Simulation summary

Q: What does PBE give for EuIrGe3 [I4mm, No. 107]?
A: The bulk modulus is 93 GPa.
Experiment gives it a bulk modulus of 101.4 GPa (powder, synchrotron XRD in neon).

Task: estimate the B3LYP, Reuss's bound, as under hydrostatic pressure result for 3R-cuprous chromite.
Answer: bulk modulus 153 GPa
Experiment gives it a bulk modulus of 156.7 GPa (powder, high-pressure X-ray diffraction).

Q: What does r2SCANh give for ErPdBi [F-43m]?
A: The bulk modulus is 93 GPa.

Task: estimate the revPBE+D3 result for tetragonal trinickel phosphide.
Answer: bulk modulus 220 GPa
Experiment gives it a bulk modulus of 195 GPa (schreibersite, 298 K, isothermal, 3rd-order Birch-Murnaghan fit, powder and single-crystal data combined, synchrotron XRD compression).

Task: estimate the BEEF-vdW result for delta-molybdenum mononitride [P6_3mc, No. 186].
Answer: bulk modulus 320 GPa
In the lab, it shows a bulk modulus of 345 GPa (powder, synchrotron X-ray diffraction in a diamond anvil cell).

Q: What does HSE06+D3 give for L12 ZrRh3?
A: The bulk modulus is 267 GPa.

Q: What does r2SCAN+D3 give for spinel CdCr2Se4 [Fd-3m] (remark: D3 may have made this false)?
A: The bulk modulus is 77 GPa.
When CdCr2Se4 (Fd-3m) is measured, the bulk modulus is 81 GPa (powder, 300 K, synchrotron XRD in helium).

Task: estimate the PBEsol, Reuss's bound at 300 K, on the crystal relaxed again in that result for geikielite (magnesium metatitanate).
Answer: bulk modulus 162 GPa
As measured, it has a bulk modulus of 161 GPa (single crystal, high-pressure single-crystal X-ray diffraction).

Q: What does AM05 give for spinel zinc gallate?
A: The bulk modulus is 182 GPa.
Measurements on it find a bulk modulus of 233 GPa (spinel).

Q: What does BLYP give for smithsonite (ZnCO3) [R-3c]?
A: The bulk modulus is 105 GPa.
Experiment gives it a bulk modulus of 124 GPa.

Q: What does AM05 give for B2 MgAg [Pm-3m]?
A: The bulk modulus is 71 GPa.
As measured, MgAg (Pm-3m) has a bulk modulus of 66.2 GPa (beta', single crystal, 250 K, from single-crystal elastic constants).

Task: estimate the AFQMC, under hydrostatic pressure result for rock-salt lithium iodide (structure from r2SCAN with the rVV10 vdW correction) (remark: in a supercell of 8 atoms, carried to the infinite crystal by the RPA).
Answer: bulk modulus 23 GPa
In the lab, it shows a bulk modulus of 16.84 GPa (NaCl structure, Murnaghan fit to 45 kbar, piston displacement compression).

Q: What does LDA give for brucite magnesium dihydroxide [P-3m1, No. 164]?
A: The bulk modulus is 72 GPa.
When it is measured, the bulk modulus is 39.6 GPa (brucite).

Task: estimate the rev-vdW-DF2 result for wurtzite cadmium selenide [P6_3mc, No. 186].
Answer: bulk modulus 48 GPa
In the lab, it shows a bulk modulus of 53 GPa (wurtzite).